DFT results

- 2H delafossite AlAgO₂, +2% (0001) biaxial strain: r²SCAN (remark: without LO-TO splitting) highest optical phonon frequency at Γ 782 cm-1; vs observed: unstrained AlAgO2 (3-layer polytype, R-3m): highest zone-centre phonon 711 cm⁻¹ (powder, Raman)
- SnLi₄SiS₆ [Cm, #8]: GGA-PBEsol compression modulus 35 GPa
- Cu₄PbSrO₄ [I4̄m2, #119]: GGA-PBEsol average volume per atom 14.5 Å3/atom
- AcCsTeSe [R3m, #160], [112̄0] axis strained uniaxially by +0.5%: HISS calculated smallest direct gap 3.302 eV
- PSeCl [P2₁/m, #11]: DFT-LDA hole conductivity effective mass (directional harmonic mean) 0.948 m₀, modulus of rigidity (Hill average) 16.51 GPa, Hill Young's modulus EH 42.66 GPa, Poisson's ratio from the Hill-averaged bulk and shear moduli 0.292
- PbKF₃ [Pmmn, #59]: GGA-PBEsol average volume per atom 21.0 Å3/atom
- Ru₂MoNb₃ [P4/mmm, #123]: r²SCAN (remark: doubtful) density of electronic states g(E) within roughly 0.2 eV on either side of the Fermi level 0.703 states/eV per atom
- AuRbS₂ [Pmmm, #47], at the lattice parameters of KAuS₂: GGA-PBEsol (remark: doubtful) average ε∞ 6.392, long-wavelength index of refraction (isotropic average) 2.528